Computed values

- VTa$_3$Ti$_4$ (Im$\bar{3}$m): r2SCAN compression modulus 118 GPa
- TaNa$_2$CsSe$_4$ (I$\bar{4}$2m): r²SCAN+rVV10 compression modulus 21 GPa
- tetragonal thallium indium ditelluride: r²SCAN+rVV10 compression modulus 27 GPa; vs measured: bulk modulus = 19.4 GPa (tetragonal TlSe-type (B37), powder, high-pressure synchrotron XRD)
- Ga$_3$Zn$_5$Pt$_4$ (P$\bar{4}$3m): r2SCAN compression modulus 126 GPa